Calculated properties

According to PET-OMat-S (machine-learned potential), Al2 Ba1 O9 Sr2 Zr1 (P3̄m1) (ε_biax = -1% in the (0001) plane) has an average volume per atom of 12.5 Å3/atom.
According to DFT (r2SCAN), Al1 Au1 Ti1 (P6̄m2) has an average volume per atom of 16.5 Å3/atom.
According to SevenNet-l3i5+D3(BJ) (machine-learned potential), ScPO4 (P2/c) has an average volume per atom of 9.4 Å3/atom. When ScPO4 (I41/amd) is measured, the volume is 10.43 Å³/atom (diffraction).
According to MS1, ordered Hg₀.₅Cd₀.₅Se₀.₇₅Te₀.₂₅ (P4̄m2) has an average volume per atom of 30.6 Å3/atom.
At the r2SCANh level, LiCuSi4P6 (Cm) shows an average volume per atom of 18.2 Å3/atom.
At the hybrid DFT (HSE06) level, Mg3STe2 (Imm2) shows an average volume per atom of 29.6 Å3/atom.
According to SevenNet-l3i5 (machine-learned potential), Al4 Cu1 Pd3 Zr4 (P2/m) has an average volume per atom of 17.2 Å3/atom.
According to PET-OMat-S+D3(BJ) (machine-learned potential), ZnGeN2 (I-42d) (+0.5% biaxial strain in the (001) plane) has an average volume per atom of 11.5 Å3/atom. As measured, unstrained ZnGeN2 (Pna21) has a volume of 11.40 Å³/atom (diffraction).
At the MACE-MPA-0+D3(BJ) (machine-learned potential) level, alpha-PbO2-type GeO2 (Pbcn) shows an average volume per atom of 9.4 Å3/atom. Measurements on GeO2 (P42/mnm) find a volume of 9.20 Å³/atom (diffraction).
At the DFT (r2SCAN) level, K2NiF4-type rubidium tetrafluorozincate shows an average volume per atom of 16.7 Å3/atom.
At the hybrid DFT (HSE06) level, Co1 N1 Pd1 Pt2 (P4/mmm) (remark: doubtful) shows an average volume per atom of 13.4 Å3/atom.
At the hybrid DFT (HSE06) level, Al5P2AsSb2 (R3m) (-2% biaxial strain in the (0001) plane) shows an average volume per atom of 23.6 Å3/atom.
At the DFT (r2SCAN) level, Mg2 Pb2 S5 Sn1 (R3m) (-2.4% uniaxial strain parallel to [0001]) shows an average volume per atom of 22.4 Å3/atom.
At the DFT-PBEsol level, ordered Y₃Sn₀.₅Ge₀.₅C (Fm3̄m) shows an average volume per atom of 22.1 Å3/atom.
According to r2SCAN+D3(BJ), ordered Sr₀.₂₅Ca₀.₇₅S (P4/mmm) (+0.75% uniaxial strain parallel to [110]) has an average volume per atom of 24.0 Å3/atom.
At the vdW-DF2 level, H1 Se1 Tl1 (I4mm) shows an average volume per atom of 29.6 Å3/atom.
At the DFT (r2SCAN) level, Be3 Mg1 Te4 (P4̄3m) shows an average volume per atom of 25.3 Å3/atom.
At the PET-OMat-S (machine-learned potential) level, B2 In5 P1 Sb6 (R3m) shows an average volume per atom of 29.5 Å3/atom.
At the M06-SX level, ordered Sc₀.₅Al₀.₅N (P4/nmm) shows an average volume per atom of 10.0 Å3/atom.
At the DFT (r2SCAN) level, Pb3Sn2HgTe6 (C2/m) shows an average volume per atom of 32.9 Å3/atom.
At the hybrid DFT (HSE06) level, C2 Ta1 V2 (R3̄m) shows an average volume per atom of 10.9 Å3/atom.
At the MACE-MPA-0+D3(BJ) (machine-learned potential) level, Al3 Cl4 O4 V1 (Fmm2) shows an average volume per atom of 16.2 Å3/atom.
At the OFR2 level, Al1 Cr3 (Fm3̄m) (remark: doubtful) shows an average volume per atom of 12.6 Å3/atom.
According to DFT-PBEsol, C3 Si2 (I4̄m2) (under 10 GPa pressure) has an average volume per atom of 9.0 Å3/atom.
At the AM05 level, Ag2 Hf1 Li1 Na1 S4 (P4̄2m) shows an average volume per atom of 24.5 Å3/atom.
According to EAM (force field), Al2 Cu1 Pd1 Zr2 (C2/m) has an average volume per atom of 17.4 Å3/atom.
At the DFT-PBEsol level, As1 Li2 S4 Zn1 (I4̄2m) shows an average volume per atom of 20.1 Å3/atom.
At the PBEsol+D4 level, Br6 Na1 Rb1 Te1 (P312) shows an average volume per atom of 36.2 Å3/atom.
According to DFT-PBEsol, ZnTa2S6 (P42/mnm) has an average volume per atom of 19.8 Å3/atom.
According to DFT (r2SCAN), Bi1 O3 Sc1 (Cc) (ε_biax = +1.5% in the (100) plane) has an average volume per atom of 14.1 Å3/atom. In the lab, unstrained Bi1 O3 Sc1 (C2) shows a volume of 13.73 Å³/atom (diffraction).
At the HISS level, B2 RhIn (ε_biax = +0.8% in the (110) plane) shows an average volume per atom of 16.3 Å3/atom. When unstrained RhIn (Pm-3m) is measured, the volume is 16.32 Å³/atom (diffraction).
At the WC level, ordered Sr₀.₅Ca₀.₅CuGa (P3̄m1) shows an average volume per atom of 21.3 Å3/atom.